{"compound": "Ni5Zn3Ga2", "space_group": "Cmmm, no. 65", "method": "r2SCAN", "bulk modulus K [GPa]": 173}
{"compound": "L12 ScGa3", "space_group": "Pm-3m, no. 221", "method": "r2SCAN", "net spin moment [μB per atom]": 0.00}
{"compound": "Hf10Pt3B17", "space_group": "P-3m1, no. 164", "method": "r2SCAN", "E_surf for the lowest-energy termination of the most easily formed face [J/m2]": 0.99, "electron work function for the energetically most favorable surface orientation and termination [eV]": 4.08, "proportion of platinum on the lowest-energy crystal face as viewed from above [%]": 95}
{"compound": "Ba3PtZrSe2S4", "space_group": "Cc, no. 9", "method": "r2SCAN", "density ρ [g/cm³]": 5.42, "decomposition energy (negative if stable) [meV per atom]": 69, "cohesive energy [eV atom⁻¹]": 5.00}
{"compound": "Hf2ZrO5Se", "space_group": "P21/c, no. 14", "method": "r2SCAN+rVV10", "density ρ [g/cm³]": 9.07, "cohesive energy [eV atom⁻¹]": 7.47}
{"compound": "NiTi(PO4)2", "space_group": "C2/m, no. 12", "method": "r2SCAN", "density ρ [g/cm³]": 3.82, "decomposition energy (negative if stable) [meV per atom]": 34, "cohesive energy [eV atom⁻¹]": 5.67}
{"compound": "Zn2H2O", "space_group": "I-4m2, no. 119", "method": "r2SCAN", "net spin moment [μB per atom]": 0.00}
{"compound": "BaCN2", "space_group": "I4/mcm, no. 140", "method": "HSEsol", "mean atomic volume [A^3/atom]": 15.8}
{"compound": "ordered Ba0.25Sr0.75Te", "space_group": "Pm-3m, no. 221", "method": "the study of doping limits (r2SCAN, against HSE06's band edges)", "p-type doping limit above the VBM [eV]": -0.19, "n-type doping limit below the CBM [eV]": -1.20, "larger of the n-type and p-type doping limits [eV]": -0.19}
{"compound": "CsLi2TlSiO4", "space_group": "Ima2, no. 46", "method": "PBEsol", "bulk modulus K [GPa]": 50}
{"compound": "Sr4IrH12", "space_group": "Im-3m, no. 229", "method": "a learned potential, on a structure that the potential relaxed and DFT didn't", "V_MLIP (MLIP-relaxed geometry, not DFT-relaxed) [A^3/atom]": 12.10, "MLIP formation energy (MLIP-relaxed structure, no DFT relaxation) [eV atom⁻¹]": -0.400, "ΔE_MLIP vs. competing phases (MLIP-relaxed, not DFT-relaxed) [meV per atom]": 189}
{"compound": "Ni2RhGe3", "space_group": "Cmmm, no. 65", "method": "r2SCAN", "formation enthalpy [eV atom⁻¹]": -0.24}
{"compound": "TaWAl3Si", "space_group": "C2221, no. 20", "method": "r2SCAN", "formation enthalpy [eV atom⁻¹]": -0.21}
{"compound": "Ba14RhAg13Sb13H", "space_group": "P-6, no. 174", "method": "HSEsol", "mean atomic volume [A^3/atom]": 30.2}
{"compound": "CdZnF4", "space_group": "I41/a", "method": "r2SCAN", "density ρ [g/cm³]": 5.68, "decomposition energy (negative if stable) [meV per atom]": 23, "cohesive energy [eV atom⁻¹]": 3.50}
{"compound": "Sn3As2Te2S4", "space_group": "R-3m, no. 166", "method": "r2SCAN+rVV10", "calculated VBM–CBM gap [eV]": 0.13}
{"compound": "Ca2MgCl6", "space_group": "C2/m, no. 12", "method": "r2SCAN+rVV10", "mean atomic volume [A^3/atom]": 25.5}
{"compound": "MgInAs", "space_group": "P21/m, no. 11", "method": "r2SCAN", "density ρ [g/cm³]": 4.90, "decomposition energy (negative if stable) [meV per atom]": 116, "cohesive energy [eV atom⁻¹]": 2.74, "DOS at the Fermi level [per eV per atom]": 0.02}
{"compound": "Ta31Sb5Se4", "space_group": "P4, no. 75", "method": "r2SCAN", "mean atomic volume [A^3/atom]": 18.9}
{"compound": "Li2HgSnSe4", "space_group": "Pmn21, no. 31", "method": "r2SCAN+rVV10", "net spin moment [μB per atom]": 0.00}
{"compound": "(011)-oriented OsAs4 surface", "space_group": "P21/c, no. 14", "method": "r2SCAN+rVV10", "surface energy per unit area [J/m2]": 1.12}
{"compound": "ErRu2H5", "space_group": "Cmmm, no. 65", "method": "r2SCAN", "remark": "4f moments left out; the magnetic order is undecided", "largest atom-resolved magnetic moment [μ_B]": 0.24, "volume magnetization μ_0M [T]": 0.15, "absolute value of the spin polarization at E_F [%]": 31, "lowest energy among non-FM spin configurations, referenced to FM [meV per magnetic atom]": 1}
{"compound": "K3PtO4", "space_group": "P4/mmm", "system": "(101) surface", "method": "r2SCAN", "surface energy per unit area [J/m2]": 0.16}
{"compound": "LuV31C31H", "space_group": "C2/m, no. 12", "method": "r2SCAN", "density ρ [g/cm³]": 6.10, "decomposition energy (negative if stable) [meV per atom]": 87, "cohesive energy [eV atom⁻¹]": 6.58, "DOS at the Fermi level [per eV per atom]": 0.51}
{"compound": "Ag2HgGeSeS3", "space_group": "Cm, no. 8", "method": "r2SCAN", "net spin moment [μB per atom]": 0.00}
{"compound": "TaNbSi", "space_group": "Fmmm, no. 69", "method": "r2SCAN", "bulk modulus K [GPa]": 215}
{"compound": "NaLa2SbO6", "space_group": "P21/c, no. 14", "method": "r2SCAN", "formation enthalpy [eV atom⁻¹]": -2.82}
{"compound": "LuRuAl", "space_group": "Pnma", "system": "(210) surface", "method": "RPBE", "RPBE E_ads(N2, molecular) [eV]": -0.63}
{"compound": "Bi2O3", "space_group": "Pnma, no. 62", "method": "r2SCAN+rVV10", "formation enthalpy [eV atom⁻¹]": -1.26, "expt.": "Bi2O3 (P21/c): formation enthalpy -570.7 kJ/mol (298 K, Kubaschewski thermochemical tables)"}
{"compound": "(101)-oriented La3InTe2 surface", "space_group": "Cmcm, no. 63", "method": "r2SCAN+rVV10", "surface energy per unit area [J/m2]": 0.72}
{"compound": "K8Ba3PbIr4O16", "space_group": "Fmm2, no. 42", "method": "r2SCAN", "formation enthalpy [eV atom⁻¹]": -1.61}
{"compound": "Ta2ReOs4GeB2", "space_group": "P4/mbm", "method": "r2SCAN", "density ρ [g/cm³]": 17.84, "cohesive energy [eV atom⁻¹]": 7.60, "DOS at the Fermi level [per eV per atom]": 0.401}